{"formula": "NaCoAsO4", "sg": "R-3, no. 148", "xc": "r2SCAN meta-GGA", "largest atomic spin magnetic moment [μB]": 2.690}
{"formula": "PdPtNi2", "sg": "Pmm2, no. 25", "xc": "GGA-PBEsol", "crystallographic density Dx [g/cm^3]": 13.61, "mean distance to the closest neighbouring atom [angstrom]": 2.559, "lattice constant a [angstrom]": 2.682, "b [angstrom]": 4.292, "lattice parameter c [angstrom]": 4.440, "⟨dNN⟩ (Pd site, 12-fold coordination) [angstrom]": 2.631}
{"formula": "C36 NbCo2", "sg": "P63/mmc", "case": "+0.8% uniaxial strain along [1-100]", "xc": "r2SCAN meta-GGA", "average volume per atom [Å³/atom]": 12, "measured": "unstrained NbCo2 (Fd-3m): volume 12.95 Å³/atom (diffraction)"}
{"formula": "AgInS2", "sg": "Ama2", "xc": "r2SCANh", "remark": "doubtful: it includes the strain energy of another functional's geometry", "energy relative to the ordered I-42d structure [meV per atom]": 58.87}
{"formula": "B6P", "sg": "R-3m", "xc": "PET-MAD-S 1.6+D3(BJ) (machine-learned potential)", "average volume per atom [Å³/atom]": 9}
{"formula": "Al4AsSb3", "sg": "P-43m", "xc": "r2SCAN meta-GGA", "calculated min. direct gap [eV]": 1.310}
{"formula": "Ga3Al3AsP5", "sg": "P1, no. 1", "case": "at a pressure of 1 GPa", "xc": "GGA-PBE", "average volume per atom [Å³/atom]": 21}
{"formula": "Hf3Si3N8", "sg": "R3, no. 146", "case": "lattice fixed to that of Ge3Si3N8", "xc": "GLLB-SC", "calculated band gap Eg [eV]": 4.0}
{"formula": "akimotoite (MgSiO3)", "sg": "R-3, no. 148", "xc": "GGA-PBE", "remark": "doubtful", "directional harmonic mean hole mass ⟨1/mh*⟩⁻¹ [m0]": 2.392}
{"formula": "AuSn8Sb", "sg": "C222, no. 21", "case": "(100)-plane biaxial strain: +4.5%, cell clamped out of plane", "xc": "r2SCAN+rVV10", "remark": "doubtful", "electronic density of states near the Fermi level (within about 0.2 eV) [states/eV per atom]": 0.502}
{"formula": "Sb2Se3", "case": "2D sheet", "xc": "GGA-PBEsol", "me* [m0]": 0.12}
{"formula": "HfTi2VSe8", "sg": "Pmmm", "xc": "r2SCAN meta-GGA", "remark": "doubtful: it includes the strain energy of another functional's geometry", "formation energy [eV/atom]": -1.1}
{"formula": "HfNbTi2O8", "sg": "P422, no. 89", "xc": "PET-OMat-S (machine-learned potential)", "lowest optical phonon frequency at Γ (imaginary shown as negative) [cm-1]": 99.45}
{"formula": "ordered W0.5Mo0.5Se3", "sg": "Pmma, no. 51", "case": "at a pressure of 1 GPa", "xc": "GFN1-xTB (tight binding)", "remark": "doubtful: it relaxed to a cell whose proportions differ from the given one's by over 8%", "calculated band gap Eg [eV]": 0.0}
{"formula": "InGa2AlP4", "sg": "Cm, no. 8", "case": "ε_biax = -2% in the (010) plane", "xc": "GFN1-xTB (tight binding)", "average volume per atom [Å³/atom]": 22}
{"formula": "NaBa3BiO6", "sg": "R-3c, no. 167", "case": "-2% strain applied along the [1-100] axis", "xc": "DFT-LDA", "E_strained − E_unstrained [meV per atom]": 2.527, "uniaxial stress σ (positive in tension) [GPa]": -2.305}